DFT results

Crystal, Space group, Case, measured, Theory, Remark, Result
VAu, "P2_1/m, no. 11", -, -, HSE12+SOC, -, mean density of states in a window of roughly ±0.2 eV centred on EF 0.406 states/eV per atom; avg. Fermi velocity vF 5.129 10⁵ m/s
SrCd2O3, Cmmm, -, -, DFT-LDA, -, mean density of states in a window of roughly ±0.2 eV centred on EF 0.146 states/eV per atom
Bi2Te3-type In2Te3, R-3m, -, -, DFT-LDA, doubtful: the result may owe much to the strain of another method's geometry, mean density of states in a window of roughly ±0.2 eV centred on EF 0.338 states/eV per atom
ZrSnS2Te2, "P3m1, no. 156", -, -, HISS, -, mean density of states in a window of roughly ±0.2 eV centred on EF 0.153 states/eV per atom
Sn3Si7, I-4m2, -0.5% biaxial strain in the (001) plane, -, r2SCAN+rVV10, -, mean density of states in a window of roughly ±0.2 eV centred on EF 0.118 states/eV per atom; energy relative to the unstrained structure 0.533 meV atom⁻¹; average in-plane stress (σxx + σyy)/2 (tensile > 0) -0.691 GPa
TaRhCu2, I-4m2, -, -, HSE06 hybrid DFT, -, mean density of states in a window of roughly ±0.2 eV centred on EF 0.449 states/eV per atom; avg. Fermi velocity vF 2.300 10⁵ m/s
MoCo2, "Cmcm, no. 63", at p = 20 GPa, -, r2SCAN+rVV10+SOC, -, mean density of states in a window of roughly ±0.2 eV centred on EF 0.932 states/eV per atom
YRuZn2, "I4/mmm, no. 139", -, -, HSEsol, -, mean density of states in a window of roughly ±0.2 eV centred on EF 0.282 states/eV per atom; avg. Fermi velocity vF 7.813 10⁵ m/s
Ti5WCu2, I4/mmm, -, -, LDA (VWN), -, mean density of states in a window of roughly ±0.2 eV centred on EF 1.361 states/eV per atom
AgB, "I4/mmm, no. 139", -, -, LDA (VWN), -, mean density of states in a window of roughly ±0.2 eV centred on EF 0.277 states/eV per atom; avg. Fermi velocity vF 8.379 10⁵ m/s
CrCoGe, "P6_3/mmc, no. 194", -, -, r2SCAN+SOC, -, mean density of states in a window of roughly ±0.2 eV centred on EF 0.549 states/eV per atom; maximum atom-resolved spin moment 2.940 μB; highest atom-resolved orbital moment mL in absolute value 0.017 μB
Ca2AuSn, "P4/mmm, no. 123", -, -, rev-vdW-DF2, -, mean density of states in a window of roughly ±0.2 eV centred on EF 0.442 states/eV per atom
Y4MgAg, "P4/mmm, no. 123", -, -, DFT (PBEsol), -, mean density of states in a window of roughly ±0.2 eV centred on EF 1.656 states/eV per atom; G_Hill 18.56 GPa; VRH Young's modulus 49.29 GPa; elastic constant C11 70.03 GPa; elastic constant C12 36.15 GPa; elastic constant C13 44.78 GPa
Sr2CoO2Cl2, "I4/mmm, no. 139", -, -, r2SCAN meta-GGA, -, mean density of states in a window of roughly ±0.2 eV centred on EF 0.088 states/eV per atom; spin polarization ratio near the Fermi energy -32.98 %; maximum atom-resolved spin moment 2.382 μB
rock-salt InSe, Fm-3m, +1% uniaxial strain along [001], -, r2SCAN-L, -, mean density of states in a window of roughly ±0.2 eV centred on EF 0.510 states/eV per atom; avg. Fermi velocity vF 7.924 10⁵ m/s; energy relative to the unstrained structure 0.156 meV atom⁻¹; longitudinal stress in uniaxial tension (+) or compression (−) 0.220 GPa
Co2Si, P-62m, on the lattice of Pd2Si, -, DFT (PBEsol), -, mean density of states in a window of roughly ±0.2 eV centred on EF 1.373 states/eV per atom; spin polarization ratio near the Fermi energy -80.29 %; maximum atom-resolved spin moment 1.393 μB
ZrTi2Se6, "P-3m1, no. 164", uniaxial strain ∥ [1-100]: -2.4%, -, r2SCAN+D3(BJ), -, mean density of states in a window of roughly ±0.2 eV centred on EF 0.175 states/eV per atom; energy relative to the unstrained structure 4.404 meV atom⁻¹; longitudinal stress in uniaxial tension (+) or compression (−) -2.571 GPa
Ti2AgPdGa2, "P-6m2, no. 187", -, -, vdW-DF3-opt1, -, mean density of states in a window of roughly ±0.2 eV centred on EF 0.754 states/eV per atom
TiPS, "P4/nmm, no. 129", at the lattice parameters of ZrPS, -, HISS, -, mean density of states in a window of roughly ±0.2 eV centred on EF 0.252 states/eV per atom
MoGeO2, "C2/m, no. 12", -2% (010) biaxial strain, -, r2SCAN meta-GGA, -, mean density of states in a window of roughly ±0.2 eV centred on EF 0.328 states/eV per atom; avg. Fermi velocity vF 6.474 10⁵ m/s; average in-plane stress (σxx + σyy)/2 (tensile > 0) -7.212 GPa
WTi, "Fd-3m, no. 227", -, -, HSE06 hybrid DFT, -, mean density of states in a window of roughly ±0.2 eV centred on EF 1.036 states/eV per atom
ScZrRhCu, "F-43m, no. 216", +1.5% (001) biaxial strain, -, BLYP, -, mean density of states in a window of roughly ±0.2 eV centred on EF 0.783 states/eV per atom; avg. Fermi velocity vF 3.723 10⁵ m/s
LaHg3Al, I4mm, +1% biaxial strain in the (001) plane, -, WC, -, mean density of states in a window of roughly ±0.2 eV centred on EF 0.436 states/eV per atom
Ba3Li2Zn, P4/mmm, -, -, r2SCAN+D4, -, mean density of states in a window of roughly ±0.2 eV centred on EF 1.096 states/eV per atom
Sr3InO, "Pm-3m, no. 221", -2% (001) biaxial strain, -, rev-vdW-DF2, -, mean density of states in a window of roughly ±0.2 eV centred on EF 0.908 states/eV per atom; average in-plane stress (σxx + σyy)/2 (tensile > 0) -1.172 GPa
Nb2PtAl3, "Cmmm, no. 65", "(001) in-plane biaxial strain of +2%, no out-of-plane cell relaxation", -, DFT (PBEsol), -, mean density of states in a window of roughly ±0.2 eV centred on EF 0.377 states/eV per atom; energy relative to the unstrained structure 14.48 meV atom⁻¹; average in-plane stress (σxx + σyy)/2 (tensile > 0) 6.975 GPa
1T-TiS2, -, -, -, AM05, -, mean density of states in a window of roughly ±0.2 eV centred on EF 0.163 states/eV per atom; avg. Fermi velocity vF 2.733 10⁵ m/s
WV3Si3Ge, "Pm, no. 6", -, -, r2SCAN meta-GGA, -, mean density of states in a window of roughly ±0.2 eV centred on EF 0.573 states/eV per atom
C15 TaCo2, -, -, -, PBEsol+SOC, -, mean density of states in a window of roughly ±0.2 eV centred on EF 1.449 states/eV per atom; maximum atom-resolved spin moment 0.358 μB; highest atom-resolved orbital moment mL in absolute value 0.028 μB
MgLaMn2Al, "I-4m2, no. 119", -, -, r2SCAN meta-GGA, doubtful: it relaxed to a cell whose proportions differ from the given one's by over 8%, mean density of states in a window of roughly ±0.2 eV centred on EF 0.793 states/eV per atom; spin polarization ratio near the Fermi energy -12.08 %; G_Hill 17.32 GPa; VRH Young's modulus 46.42 GPa; elastic constant C11 55.25 GPa; elastic constant C12 45.92 GPa
MnCo3, Pm-3m, -, "Co0.75Mn0.25 (alloy, Fm-3m): ordered moment = 0.6 μB (for Co, average moment)", DFT-LDA, -, mean density of states in a window of roughly ±0.2 eV centred on EF 1.336 states/eV per atom; avg. Fermi velocity vF 2.876 10⁵ m/s; spin polarization ratio near the Fermi energy 37.18 %; maximum atom-resolved spin moment 1.741 μB
MgYZn2Ga, "I-4m2, no. 119", at the lattice parameters of MgYZn2Pb, -, DFT-LDA, -, mean density of states in a window of roughly ±0.2 eV centred on EF 0.513 states/eV per atom